Simulation summary

Task: estimate the r²SCAN+SOC result for mobile electrons in CaZnSn [P6₃mc] (remark: The undoped crystal's own electrons and holes change the coefficient by 10 μV/K or more up to 10²⁰ per cm³ at 300 K, up to 10²¹ at 600 K and up to 10²¹ at 900 K, and the second set's often at heavier doping and lower temperature too. Those values hang on the overlap, and on giving electrons and holes the same relaxation time. r2SCAN can close a real gap).
Answer: highest power factor over relaxation time (300 K) 6.3 ×10¹⁰ W/(m K² s), highest power factor over relaxation time (600 K) 21 ×10¹⁰ W/(m K² s) and highest power factor over relaxation time (900 K) 39 ×10¹⁰ W/(m K² s)

Task: estimate the r²SCAN+SOC result for p-type conduction in InSnSe₃ [P1̄] (remark: The undoped crystal's own electrons and holes change the coefficient by 10 μV/K or more up to 10²¹ per cm³ at 300 K, up to 10²¹ at 600 K and up to 10²¹ at 900 K, and the second set's often at heavier doping and lower temperature too. Those values, of which some even have their sign reversed, hang on the overlap, and on giving electrons and holes the same relaxation time. r2SCAN can close a real gap. HSE06 gives these bands no gap).
Answer: highest power factor over relaxation time (300 K) 0.0022 ×10¹⁰ W/(m K² s), highest power factor over relaxation time (600 K) 0.013 ×10¹⁰ W/(m K² s) and highest power factor over relaxation time (900 K) 0.014 ×10¹⁰ W/(m K² s)

Task: estimate the HSE06+SOC result for Si₃C [P4̄m2].
Answer: undoped carriers of each sign (300 K) 5.7e+19 per cm³, undoped carriers of each sign (600 K) 9.5e+19 per cm³ and undoped carriers of each sign (900 K) 1.4e+20 per cm³

Task: estimate the r²SCAN+SOC result for p-type conduction in SrIr₂P₂ [P3₂21] (remark: The undoped crystal's own electrons and holes change the coefficient by 10 μV/K or more up to 10¹⁸ per cm³ at 300 K, up to 10²⁰ at 600 K and up to 10²⁰ at 900 K, and the second set's often at heavier doping and lower temperature too. Those values, of which some even have their sign reversed, hang on the gap, and on giving electrons and holes the same relaxation time. r2SCAN usually makes a gap too narrow. HSE06 gives these bands a gap of 0.51 eV).
Answer: Seebeck coefficient at 900 K (doping 1e+18 per cm³) -53 μV/K, Seebeck coefficient at 900 K (doping 1e+19 per cm³) -41 μV/K, Seebeck coefficient at 900 K (doping 1e+20 per cm³) 69 μV/K and Seebeck coefficient at 900 K (doping 1e+21 per cm³) 148 μV/K

Task: estimate the HSE06+SOC result for holes in Li3BN2 [P21/c].
Answer: highest power factor over relaxation time (300 K) 9.7 ×10¹⁰ W/(m K² s), highest power factor over relaxation time (600 K) 23 ×10¹⁰ W/(m K² s) and highest power factor over relaxation time (900 K) 37 ×10¹⁰ W/(m K² s)

Q: What does r2SCAN give for AgZnAsS₃ [Cc]?
A: The largest Pockels coefficient is 6.39 pm/V, the largest n3r is 125 pm/V and the largest n3r over the permittivity along the field is 11.1 pm/V.

Q: What does HSE06 give for Sn₂SeS [P2₁/m]?
A: The electronic permittivity is 13.3, the refractive index is 3.65, the birefringence is 0.243, the reflectance below the gap is 0.325 and the electronic polarisability is 19.9 Å³ per formula unit.

Q: What does r²SCAN+rVV10 give for Rb₃Cu₂Cl₇ [Ccce]?
A: The volume is 26 Å³ per atom.
In the lab, it shows a volume of 26.95 Å³/atom (diffraction).

Task: estimate the HSE06+SOC result for p-type conduction in Cu₂ZnSiSeS₃ [Cm].
Answer: highest power factor over relaxation time (with a coefficient of at least 100 microvolt per K, 300 K) 18 ×10¹⁰ W/(m K² s)

Q: What does r2SCAN give for dizirconium silicide [I4/mcm]?
A: The rms displacement at 298 K (Zr, c) is 0.061 Å, the rms displacement at 298 K (Zr, perpendicular to c) is 0.061 Å, the rms displacement at 298 K (Si, c) is 0.070 Å and the rms displacement at 298 K (Si, perpendicular to c) is 0.066 Å.

Q: What does r2SCAN give for strontium gallium sulfide [Cccm] (temperature: 600 K)?
A: The median speed (heat carriers along the best direction) is 2.4 km/s and the median lifetime (heat carriers along the best direction) is 3.4 ps.

Task: estimate the r2SCAN result for AgCuPtO₄ [C2/m] (temperature: 600 K).
Answer: frequency below which heat is carried (50%) 54 cm-1 and frequency below which heat is carried (90%) 231 cm-1